DFT results

When ordered Hf0.5Ti0.5Ge [Cmmm, orthorhombic] is calculated with LDA, the formation energy per atom is -0.55 eV/atom.

When AuPt [P4/mmm, tetragonal] (+1% biaxial strain parallel to (110), zero out-of-plane strain) is calculated with PBEsol+SOC, the electronic density of states near the Fermi level (within about 0.2 eV) is 0.737 states/eV per atom and the average Fermi velocity is 5.048 10⁵ m/s.

When ordered SnS0.25Se0.5Te0.25 [Pmm2, orthorhombic] (-1% equibiaxial strain in (001)) is calculated with PBEsol, the atomic volume is 26.5 Å3/atom.

We ran r²SCAN on ordered Ru2As0.5P0.5 [P4mm, tetragonal] and found that its electronic density of states near the Fermi level (within about 0.2 eV) is 0.991 states/eV per atom.

We ran r²SCAN on Sn6SrN8 [Imm2, orthorhombic] and found that its harmonic average of the effective mass of holes over crystal directions is 2.076 mₑ.

When CoAl [Pm-3m, cubic] (at the lattice parameters of HfCo) is calculated with PBEsol, the electronic density of states near the Fermi level (within about 0.2 eV) is 0.823 states/eV per atom, the average Fermi velocity is 3.157 10⁵ m/s, the spin polarization ratio near the Fermi energy is 23.76 % and the largest atomic spin magnetic moment is 0.453 μ_B.

We ran PBEsol on SnWO5 [Pmc21] (+1% uniaxial strain along [001]) and found that its harmonic average of the effective mass of holes over crystal directions is 4.523 mₑ, its strain energy per atom is 0.181 meV atom⁻¹ and its stress along the uniaxial loading direction (positive for tension) is 0.311 GPa.

We ran PBE0 on Ti3GeO8 [P3m1, trigonal] and found that its calculated minimum vertical band gap is 5.843 eV.

Experimentally, Sb2Te3 (R-3m) has a volume of 31.97 Å³/atom (302 K, diffraction). We ran LDA on antimony tritelluride [R-3m, rhombohedral] and found that its atomic volume is 30.7 Å3/atom.

We ran LDA on Al2CS [P3m1, trigonal] and found that its harmonic average of the effective mass of holes over crystal directions is 0.551 mₑ, its polycrystalline shear modulus in the Voigt-Reuss-Hill approximation is 62.02 GPa, its E_VRH is 154.5 GPa, its elastic modulus C11 is 231.1 GPa and its elastic modulus C12 is 72.20 GPa.

Measurements on Bi (phase not stated) find a band gap of 0.8 eV (monolayer, planar honeycomb bonded to SiC(0001), topologically nontrivial gap). We ran revPBE on bismuth [P4/nmm, tetragonal] and found that its calculated band gap is 0.00 eV.

When Tl6TeO6 [R-3, rhombohedral] (uniaxial strain ∥ [1-100]: +1.5%) is calculated with PBE (remark: doubtful), the electron effective mass is 0.47 mₑ.

We ran PBE on NiCu [P-6m2, hexagonal] (P = 7.5 GPa) and found that its ΔV/V is -3.942 %.

We ran PET-OMat-S (machine-learned potential) on NiRu3Si8 [Cmmm, orthorhombic] and found that its atomic volume is 14.8 Å3/atom.

When Co9NbTaTi [Amm2, orthorhombic] (uniaxial strain ∥ [100]: -2%) is calculated with SevenNet-0 (machine-learned potential), the atomic volume is 11.9 Å3/atom.

In experiments on unstrained LaAs (Fm-3m), the volume is 29.09 Å³/atom (diffraction). We ran revPBE on NaCl-type lanthanum arsenide (+4.5% equibiaxial strain in (001)) and found that its atomic volume is 32.5 Å3/atom.

Experiment gives ZrO2 (phase not stated) a bulk modulus of 212 GPa. When rutile-type ZrO2 [P42/mnm] is calculated with PBE, the bulk modulus B0 is 196 GPa.

Experimentally, V2O5 (Pmmn) at ambient pressure has a static permittivity of 13.84. When alpha-vanadia (P = 0.5 GPa) is calculated with PBE+D3(BJ), the total (electronic + ionic) dielectric constant is 19.0.

In experiments on InHg (R-3m), a = 3.576, c = 13.068 Å (diffraction). When InHg [R-3m, rhombohedral] is calculated with PBEsol, the unit-cell parameter a is 3.570 Å, the unit-cell edge length c is 13.25 Å, the theoretical density is 10.74 g/cm³ and the average nearest-neighbor distance is 3.021 Å.

When SiC (P63mc) is measured, the band gap is 3.0 eV (6H, 298 K). When 6H-silicon carbide [P63mc, hexagonal] (initial space group P63mc) is calculated with r2SCAN+D3(BJ), the calculated band gap is 2.40 eV.

When BiLi2AsF12 [P-1, triclinic] is calculated with PET-MAD-S 1.6 (machine-learned potential), the atomic volume is 12.5 Å3/atom.

Measurements on GaAs (F-43m) find an electron mass of 0.068 m_e (zincblende, 300 K). When gallium(III) arsenide is calculated with LDA, the electron effective mass is 0.03 mₑ.

When Zn5S4Se [R3m] is calculated with PBEsol, the electron effective mass is 0.15 mₑ.

When Li2HfWO6 [C2] (+1.6% uniaxial strain along [001]) is calculated with PBE, the unit-cell parameter a is 5.125 Å, the b-axis length is 9.788 Å, the unit-cell edge length c is 5.212 Å, the theoretical density is 6.114 g/cm³, the average nearest-neighbor distance is 1.980 Å and the shortest O–neighbor distance in the first coordination shell is 1.917 Å.